{"compound": "BeLi2SiTe4", "space_group": "I-4, no. 82", "method": "DFT-PBEsol", "isotropically averaged refractive index n(λ → ∞)": 2.690}
{"compound": "ordered Ga0.625Al0.375P", "space_group": "P3m1, no. 156", "method": "DFT-PBEsol", "isotropically averaged refractive index n(λ → ∞)": 3.107}
{"compound": "ScGaAlN3", "space_group": "P3m1, no. 156", "method": "DFT-PBEsol", "isotropically averaged refractive index n(λ → ∞)": 2.829}
{"compound": "ZnIn2SiO6", "space_group": "R-3, no. 148", "method": "DFT-PBEsol", "isotropically averaged refractive index n(λ → ∞)": 2.179}
{"compound": "Ba2AgO2F", "space_group": "R-3m, no. 166", "method": "DFT-PBEsol", "isotropically averaged refractive index n(λ → ∞)": 1.936, "optical anisotropy Δn (ne − no)": -0.102}
{"compound": "CaAuO2", "space_group": "C2/m, no. 12", "method": "DFT-PBEsol", "isotropically averaged refractive index n(λ → ∞)": 2.836}
{"compound": "Ca2PbSe3", "space_group": "P-3m1, no. 164", "method": "DFT-PBEsol", "isotropically averaged refractive index n(λ → ∞)": 2.793}
{"compound": "MgZn2S2Se", "space_group": "P3m1, no. 156", "method": "DFT-PBEsol", "isotropically averaged refractive index n(λ → ∞)": 2.394}
{"compound": "Be4CdZn3Se8", "space_group": "P3m1", "method": "DFT-PBEsol", "isotropically averaged refractive index n(λ → ∞)": 2.593}
{"compound": "KScS2", "space_group": "P-3m1, no. 164", "method": "DFT-PBEsol", "isotropically averaged refractive index n(λ → ∞)": 2.402, "optical anisotropy Δn (ne − no)": -0.422}
{"compound": "TiSi2C3", "space_group": "P63mc, no. 186", "method": "DFT-PBEsol", "isotropically averaged refractive index n(λ → ∞)": 3.376}
{"compound": "Mg4NbBiN6", "space_group": "Cm, no. 8", "method": "DFT (r2SCAN)", "remark": "doubtful: two programs disagree under PBEsol", "isotropically averaged refractive index n(λ → ∞)": 2.390}
{"compound": "Cs2RbRhF6", "space_group": "R-3", "system": "+1.5% shear strain between [11-20] and [0001]", "method": "DFT (r2SCAN)", "isotropically averaged refractive index n(λ → ∞)": 1.552}
{"compound": "CsLiZnO2", "space_group": "P3m1", "method": "DFT-PBEsol", "isotropically averaged refractive index n(λ → ∞)": 2.076}
{"compound": "Sr3Al2O6 (tristrontium aluminate)", "space_group": "I4/mmm, no. 139", "method": "DFT-PBEsol", "isotropically averaged refractive index n(λ → ∞)": 1.931, "optical anisotropy Δn (ne − no)": 0.016, "experiment": "Sr3Al2O6 (phase not stated): refractive index 1.728 (at 589 nm)"}
{"compound": "LiAlS2 (lithium aluminum disulfide)", "space_group": "P3m1, no. 156", "method": "DFT-PBEsol", "isotropically averaged refractive index n(λ → ∞)": 2.309, "optical anisotropy Δn (ne − no)": -0.279}
{"compound": "ScGe2TaO6", "space_group": "Amm2, no. 38", "method": "DFT-PBEsol", "isotropically averaged refractive index n(λ → ∞)": 2.324}
{"compound": "Ba2CdWO6", "space_group": "I4/m, no. 87", "method": "DFT-PBEsol", "isotropically averaged refractive index n(λ → ∞)": 2.215, "optical anisotropy Δn (ne − no)": 0.013}
{"compound": "Be2SbN3", "space_group": "Cmc21, no. 36", "method": "DFT-PBEsol", "isotropically averaged refractive index n(λ → ∞)": 2.538}
{"compound": "Ca2MgPAs", "space_group": "Cmc21, no. 36", "method": "DFT-PBEsol", "isotropically averaged refractive index n(λ → ∞)": 2.962}
{"compound": "H4SnNI3", "space_group": "R3, no. 146", "method": "DFT-PBEsol", "remark": "doubtful: two programs disagree under PBEsol", "isotropically averaged refractive index n(λ → ∞)": 2.526}
{"compound": "B3PAsSb", "space_group": "P3m1", "method": "DFT-PBEsol", "isotropically averaged refractive index n(λ → ∞)": 3.217}
{"compound": "ordered CdS0.75Se0.25", "space_group": "Pmm2, no. 25", "method": "DFT-PBEsol", "remark": "doubtful: two programs disagree under PBEsol", "isotropically averaged refractive index n(λ → ∞)": 2.615, "experiment": "CdS0.75Se0.25 (alloy, P63mc): refractive index 2.32 (film, transmission)"}
{"compound": "Na2AgPO4", "space_group": "I-42m, no. 121", "method": "DFT-PBEsol", "isotropically averaged refractive index n(λ → ∞)": 1.720, "optical anisotropy Δn (ne − no)": -0.146}